Computed values

compound; symmetry; system; measured; functional; remark; bulk modulus [GPa]
Ge₂SbInS₅; No. 156; -; -; r²SCAN+rVV10; -; 39
ScAu₂; No. 191; at 3 gigapascals; -; GGA-PBEsol; -; 135
body-centered cubic K; -; -; bulk modulus = 3.2 GPa (bcc, 298 K); PW91; -; 4
ScGa2AlO6; R3; -; -; MACE-MPA-0+D3(BJ) (machine-learned potential); -; 199
LiZn5O3F5; R3m; -; -; SevenNet-0 (machine-learned potential); -; 94
Hg₃Sb; No. 47; -; -; GGA-PBEsol; -; 47
alpha-Fe; -; -; bulk modulus = 172 GPa (bcc); rev-vdW-DF2; -; 208
Ga₅PSb₄; No. 160; -; -; PET-OMAD-S (machine-learned potential); -; 52
NiTa2O6; P-1; -; -; PET-OMat-S (machine-learned potential); -; 82
LaLuCO; R3m; -; -; SevenNet-0 (machine-learned potential); -; 112
CdZnO₂; No. 156; -; -; PET-OMAD-S (machine-learned potential); -; 116
Al₈P₇Sb; No. 8; -; -; GFN1-xTB (tight binding); -; 70
TiTaMo₄; No. 38; -; -; EAM (force field); -; 218
NbN; No. 225; -; bulk modulus = 292 GPa (single crystal, from measured single-crystal elastic constants); GGA-PBE; -; 312
LiAgIn₂Se₄; No. 82; -; -; GGA-PBEsol; -; 41
Zr6C5; C2/m; -; -; PET-OMAD-S (machine-learned potential); -; 160
HfSiC₂; No. 156; -; -; PET-OMat-S (machine-learned potential); -; 163
Cu₃S₂Se; No. 156; -; -; PET-MAD-S 1.6 (machine-learned potential); -; 88
ZnGeO₃ ilmenite; -; -; -; PET-OMat-S (machine-learned potential); -; 162
TaN; No. 109; -; TaN (phase not stated): bulk modulus = 288 GPa; GGA-PBEsol; -; 363
RbLi₂CuO₂; No. 107; -; -; MACE-MPA-0 (machine-learned potential); doubtful: it relaxed to a cell whose proportions differ from the given one's by over 8%; 52
cubic PbTiO₃; -; -; PbTiO3 (tetragonal perovskite, P4mm): bulk modulus = 85.7 GPa (X-ray diffraction); GGA-PBEsol; -; 191
Tl₂Ga₂SeTe₃; No. 65; -; -; PET-OMAD-S (machine-learned potential); -; 27
As; Pm-3m; -; As (R-3m): bulk modulus = 41.2 GPa (single crystal, single-crystal X-ray diffraction in helium at room temperature); r²SCAN; -; 91
HgZnSe₂; No. 164; -; -; PET-OMAD-S+D3(BJ) (machine-learned potential); -; 34
HfTa₃C₄; No. 221; fixed Ta₃NbC₄ cell; -; PET-OMat-S (machine-learned potential); -; 317
ZnSnO₃; No. 12; -; -; GGA-PBEsol; -; 129
WZ InP; -; -; InP (zincblende, F-43m): bulk modulus = 71.1 GPa (300 K, derived from measured elastic constants, ultrasonic wave velocity); GGA-PBE; -; 60
cubic HgTe; No. 216; -; bulk modulus = 43 GPa (zincblende); r²SCAN; -; 40
B1 InN; -; fixed ScN cell; unstrained InN (rocksalt, Fm-3m): bulk modulus = 170 GPa; GGA-PBEsol; -; 301
lonsdaleite Si; -; -; Si (diamond, Fd-3m): bulk modulus = 97.88 GPa; GGA-PBEsol; -; 94
CuAlSi2O6; C2/c; -; -; MACE-MPA-0 (machine-learned potential); -; 58